monolayer GeSe stacked on monolayer HfNBr; HSE06 with r²SCAN's spin-orbit shift; calculated band gap of HfNBr: 2.97 eV; calculated band gap of GeSe: 1.82 eV
Pb(111) [Fm-3m]/TaN(100) [Fm-3m], lattice match 2; r²SCAN+rVV10; work of separation W_sep: 1.11 J/m²; minimum atom–atom distance between film and substrate: 3.08 angstrom; junction contact potential: 0.709 eV
Cu(110) [Fm-3m]/ZrO2(101) [P42/nmc], lattice match 2; r²SCAN+rVV10 (remark: this method failed a lab check: work of separation); work of separation W_sep: 1.08 J/m²
LaMn2Si2 in I4/mmm; DFT-r2SCAN; largest local moment: 3.53 μ_B; μ_0M: 0.00 T; magnitude of the spin polarisation P at the Fermi energy: 0.00 %; ferromagnetic stabilization energy relative to the lowest competing magnetic order: -127 meV per magnetic atom; vs expt.: ordered moment = 2.74 μB (for Mn, 4.2 K, neutron powder diffraction), net moment = 0.688 μB/atom (give or take 0.08, the ferromagnetic component of a canted order, at 3 K, by neutron diffraction, on a powder)
HfMo2(100) [Fd-3m]/BeS(100) [F-43m]; r²SCAN+rVV10 (remark: this method failed a lab check: work of separation); work of separation W_sep: 2.45 J/m²
HfN(100) [Fm-3m]/WSe2(0001) [P63/mmc]; r²SCAN+rVV10; minimum atom–atom distance between film and substrate: 2.95 angstrom; interfacial dipole energy: -1.85 eV
monolayer MoSe2 stacked on monolayer In2Se3-up; r²SCAN+rVV10; binding energy between the layers: 15.4 meV Å⁻²; interlayer distance: 3.46 angstrom; interface dipole potential step: -0.175 eV
GeTe(100) [Fm-3m]/SrCaSi(100) [Pnma]; r²SCAN+rVV10; work of separation W_sep: 1.13 J/m²; minimum atom–atom distance between film and substrate: 2.34 angstrom; interfacial dipole energy: 1.97 eV
La2HgO4 in Pnma; DFT-r2SCAN; enthalpy of formation: -2.76 eV per atom
monolayer InOCl stacked on monolayer GaS; r²SCAN+rVV10; binding energy between the layers: 10.0 meV Å⁻²; interlayer distance: 3.34 angstrom; interface dipole potential step: -0.0187 eV
MoTe2(001) [P21/m]/InAs(110) [F-43m]; r²SCAN+rVV10 (remark: this method failed a lab check: work of separation); work of separation W_sep: 0.253 J/m²
V3Ge(100) [Pm-3n]/Ag3Sn(001) [Pmmn]; r²SCAN+rVV10; work of separation W_sep: 2.52 J/m²; minimum atom–atom distance between film and substrate: 2.62 angstrom; junction contact potential: -0.746 eV
Y2C(10-14) [R-3m]/CaF2(110) [Fm-3m]; r²SCAN+rVV10 (remark: this method failed a lab check: work of separation); work of separation W_sep: 1.18 J/m²
P63/mmc MnAs(10-10) on I-42m Cu2HgGeS4(001); r²SCAN+rVV10 with HSE06 band edges (remark: this method failed a lab check: a barrier's change between two metals on one substrate); n-type barrier height: 0.572 eV; p-type barrier height: 0.512 eV
NbAs(101) [I41md]/Pd3P2S8(0001) [P-3m1]; r²SCAN+rVV10 (remark: this method failed a lab check: work of separation); work of separation W_sep: 1.79 J/m²
AlxGa1−xP (x = 0.25)/GaP heterojunction, strained to GaP (001); HSE06 with spin–orbit coupling; conduction band offset ΔE_c (positive if lower in Al0.25Ga0.75P): 0.139 eV; valence band offset ΔE_v (positive if lower in GaP): -0.147 eV; calculated band gap of Al0.25Ga0.75P: 2.23 eV; calculated band gap of GaP: 2.22 eV
WC(10-10) [P-6m2]/InAs(110) [F-43m]; r²SCAN+rVV10 (remark: this method failed a lab check: work of separation); work of separation W_sep: 1.64 J/m²
BaSe(100) [Fm-3m]/TlInS2(0001) [P63/mmc] interface; r²SCAN+rVV10 with HSE06 band edges; valence band offset ΔE_v (positive if lower in TlInS2): -0.585 eV; conduction band offset ΔE_c (positive if lower in TlInS2): 1.30 eV
Rh2P(111) [Fm-3m]/WC(10-10) [P-6m2]; r²SCAN+rVV10; work of separation W_sep: 3.59 J/m²; minimum atom–atom distance between film and substrate: 2.04 angstrom; junction contact potential: -0.714 eV
F-43m GaP(110) on Pnnm RuSb2(110); r²SCAN+rVV10 with HSE06 band edges; valence band offset ΔE_v (positive if lower in RuSb2): -0.197 eV; conduction band offset ΔE_c (positive if lower in RuSb2): 1.49 eV
RuGa2(111) [Fddd]/SiO2(01-11) [P3221]; r²SCAN+rVV10; minimum atom–atom distance between film and substrate: 1.83 angstrom
Pm-3m SrTiO3(110) on Cmc21 Bi2SiO5(110); r²SCAN+rVV10 with HSE06 band edges; valence band offset ΔE_v (positive if lower in Bi2SiO5): -0.177 eV; conduction band offset ΔE_c (positive if lower in Bi2SiO5): -0.579 eV
InTe(100) [Fm-3m]/ZrO2(110) [Pca21], lattice match 3; r²SCAN+rVV10; minimum atom–atom distance between film and substrate: 2.17 angstrom; interfacial dipole energy: 1.12 eV
Pt(111) [Fm-3m]/Pt2B(0001) [P63/mmc]; r²SCAN+rVV10; work of separation W_sep: 4.04 J/m²; minimum atom–atom distance between film and substrate: 2.58 angstrom; junction contact potential: 0.401 eV